PdSn2 (I41/acd) was studied in DFT (r2SCAN), where its modulus of rigidity (G) equals 33 GPa and its E-modulus equals 89 GPa. The (001) surface plane of Zr4PbC2 (Cmcm) was studied in r2SCAN+rVV10, where its surface formation energy equals 1.81 J/m². Within optB86b-vdW, alpha-GeSe is found to have a heat of formation of -0.25 eV per atom. When GeSe (Pnma) is measured, the formation enthalpy is -50.3 kJ/mol, or -0.26066 eV/atom (298.15 K). Within HSE06+D3, VW7S16 (P-6m2) is found to have a heat of formation of -0.91 eV per atom. Ru2AlGe (Fm-3m) was studied in DFT (r2SCAN), where its atomic volume equals 13.3 Å^3/atom. Within RPBE, the (110) surface plane of Cu2As2O7 (C2/c) (remark: relaxed again to an a axis 8% longer than its try's) is found to have an E_ads(O) from RPBE of 3.52 eV. Within evGW0 from r2SCAN, Hg2GeTe4 (I-4) is found to have a minimum direct band gap (evGW0) of 0.90 eV. Experimentally, it has a band gap of 0.4 eV (polycrystal, Goldsmid-Sharp estimate from the measured Seebeck maximum). Within RPBE, NiSi2 (Fm-3m) is found to have an E_ads(O) from RPBE of 0.39 eV. Within RPBE, the (001) surface plane of Ce2Ni5Cu5 (Pmmm) is found to have an E_ads(H) from RPBE of -0.58 eV, a ΔE_ads(CH3) at the RPBE level of 0.25 eV and an E_ads(H) − E_ads(CH3) (RPBE) of -0.83 eV. Within r2SCAN+rVV10, CuB11S12O54 (P1) (remark: the magnetic order is undecided) is found to have a total magnetic moment per atom of 0.03 μ_B/atom. PrSn2 (Cmmm) was studied in DFT (r2SCAN) (remark: 4f levels left out), where its calculated energy gap equals 0.00 eV. Sr12Al14O33 (I-4) was studied in DFT (r2SCAN), where its total magnetic moment per atom equals 0.00 μ_B/atom. Within DFT (r2SCAN), Mn12Ge5 (I4/m) is found to have a modulus of rigidity (G) of 39 GPa and an E-modulus of 99 GPa. Within RPBE, the (301) surface plane of CoPt8 (I4/mmm) is found to have an E_ads(H) from RPBE of -0.35 eV. Within DFT (r2SCAN), CaZr63 (Im-3m) is found to have an atomic volume of 23.4 Å^3/atom. Li7W5O16 (P1) was studied in r2SCAN+U, where its ρ_calc equals 6.94 g/cm3 and its energy relative to the most stable decomposition products equals 57 meV per atom. Within DFT (r2SCAN), Ag4In (Pnma) is found to have a bulk modulus B of 95 GPa. Within DFT (r2SCAN), CaNiIr (Imma) (remark: the magnetic order is undecided) is found to have a largest atom-resolved magnetic moment of 0.15 Bohr magnetons, a μ0M of 0.05 T, an abs(P(EF)) of 7 % and a magnetic energy difference ΔE = E_other − EFM (lowest-energy other order) of 1 meV per magnetic atom. Within r2SCAN+rVV10, Cs4Ge3I10 (I4/mmm) is found to have a heat of formation of -1.03 eV per atom. La3Rh4Si4 (Immm) was studied in DFT (r2SCAN), where its heat of formation equals -1.08 eV per atom. Y3Hf2N4 (C2/m) was studied in DFT (r2SCAN), where its atomic volume equals 15.0 Å^3/atom. Within DFT (r2SCAN), a neutral N vacancy in Ti4CuN2 (Cmcm) is found to have a change in total supercell magnetisation on introducing a vacancy of 0.00 Bohr magnetons. Within r2SCAN+rVV10, Cu2TiTe3 (C2/m) is found to have an elongation of the Wulff polyhedron of 1.12, an ECS flatness of 1.868, a percentage of total facet area from the dominant form in the equilibrium morphology of 43 %, a weighted surface energy of the Wulff shape of 0.45 J/m², a nanoparticle formation energy (size 5 nm) of -0.390 eV per atom and a Wulff crystal sphericity of 0.83. The (103) surface of Co3Pd5 (P4/mmm) was studied in RPBE, where its electron work function equals 4.63 eV.